Calculated properties

## ZrPt9Ga2 (space group P4/mmm, no. 123)
DFT (r2SCAN) results
ΔH_f: -0.69 eV/atom

## KDySiS4 (space group P21, no. 4)
DFT (r2SCAN) results
ΔH_f: -1.65 eV/atom

## Ti5Nb3 (space group Pmm2, no. 25)
DFT (r2SCAN) results
ΔH_f: 0.05 eV/atom

## Ba2CaAg3Sb4 (space group P-4m2, no. 115)
r2SCAN+rVV10 results
ΔH_f: -0.75 eV/atom

## Rb5(HF2)F4·2H2O (space group Pccn, no. 56)
DFT (r2SCAN) results
ΔH_f: -2.18 eV/atom

## V5Au (space group Cmmm, no. 65)
DFT (r2SCAN) results
ΔH_f: -0.06 eV/atom

## Cs2Bi2Ga2O7 (space group P-3m1, no. 164)
DFT (r2SCAN) results
ΔH_f: -1.74 eV/atom

## γ-Cu3SbS3
DFT (r2SCAN) results
ΔH_f: -0.27 eV/atom
lab value: Cu3SbS3 (P21/c): formation enthalpy = -189.3 kJ/mol (powder, 298 K, EMF with solid electrolyte)

## Rh6Ga2B (space group Fm-3m, no. 225)
DFT (r2SCAN) results
ΔH_f: -0.38 eV/atom

## La2NiPdSi4 (space group Amm2, no. 38)
DFT (r2SCAN) results
ΔH_f: -0.86 eV/atom

## PuOF (space group P4/nmm)
r2SCAN+U results
ΔH_f: -3.90 eV/atom

## ZrAs2O7 (space group Pnnm, no. 58)
DFT (r2SCAN) results
ΔH_f: -2.01 eV/atom